* monoclinic C8H18N2O4 (space group C2/m), under an applied pressure of 4.5 GPa: GLLB-SC calculated band gap 7.42 eV
* Sr5Mn5O13 (space group P4/m): v2-sregTM (remark: not the ground state) calculated band gap 0.00 eV
* monoclinic S2 Se2 Sn2 Te2 Ti1 (space group C2/m), -2% (100) biaxial strain: r²SCAN+D3(BJ) volume 26.1 Å³/atom
* orthorhombic Al1 As1 B3 P3 (space group Pmm2): PBEsol (remark: doubtful: the gap is so narrow that the bands may be crossed or inverted) calculated smallest direct gap 0.096 eV
* monoclinic Ag2 S1 Sn1 Te3 Zn1 (space group Cm): r²SCAN volume 29.6 Å³/atom
* BiS2 (space group C2/m): HSE06+D3 mean distance from the Bi site to its first shell of neighbours 2.543 Å
* trigonal Co6 Ge4 Pt1 (space group P3m1): PBEsol lowest optical phonon at the zone centre (negative if imaginary) 51.07 cm⁻¹
* hexagonal O2 Si1 (space group P6_222): evGW0@r²SCAN calculated band gap 9.20 eV; vs measured: O2 Si1 (phase not stated): band gap = 9.0 eV (300 K)
* rhombohedral Al4 As4 S1 Zn1 (space group R3m): PBEsol hole mass (harmonic mean over directions) 0.289 m_e
* hexagonal Al3 Hf3 Pd2 (space group P-62m): LDA+SOC density of states within about 0.2 eV of the Fermi level 0.582 states/eV per atom
* tetragonal Co2 Ru1 Ta1 (space group I4/mmm): HSE06 calculated band gap 0.00 eV
* zincblende MgTe, under an applied pressure of 4.5 GPa: HSE06 calculated smallest direct gap 3.748 eV, hole mass (harmonic mean over directions) 0.420 m_e; vs measured: MgTe (F-43m) at ambient pressure: band gap = 3.5 eV (quoted in the Experimental column of Table 1)
* NaC2N3 (space group Pnma): r²SCAN (remark: doubtful) mean electron mass 2.14 m_e
* monoclinic Br2 C4 F6 Te1 (space group C2/c), under an applied pressure of 3 GPa: r²SCAN+D3(BJ) calculated smallest direct gap 2.505 eV
* monoclinic C18H10Br2N2 (space group P2_1/c): r²SCAN+D3(BJ) calculated band gap 2.24 eV
* cubic Pt2 Si1 (space group Fm-3m): PET-OMat-S (machine-learned potential) (remark: without LO-TO splitting) top optical phonon 314 cm-1
* trigonal Cd3 S2 Se4 Zn3 (space group P3m1): r²SCAN bulk modulus 61 GPa
* monoclinic S3 Y2 (space group P2_1/m), keeping the Bi2S3 lattice: SOGGA bulk modulus 22 GPa
* trigonal Co1 Ru1 (space group P-3m1): PBEsol (remark: doubtful) largest spin moment on one atom 1.470 μB
* hexagonal Ba1 Cu1 Sb1 (space group P6_3/mmc), +1.5% (10-10) biaxial strain: MS1 calculated band gap 0.00 eV
* S (space group Pnnm), at 3 GPa: r²SCAN+D3(BJ) mean electron mass 0.50 m_e
* tetragonal Fe2 Ga2 Ir2 V1 Zr1 (space group P-4m2): r²SCAN energy of formation -0.44 eV/atom
* LaBiIn2O6 (space group Pmn21), +0.5% biaxial strain in the (010) plane: PBEsol longest distance from O to its first shell of neighbours 2.547 Å, strain normal to the (010) plane -0.509 %
* monoclinic Gd1 Ge2 Ru1 (space group P2_1/m): MACE-MPA-0 (machine-learned potential) volume 19.8 Å³/atom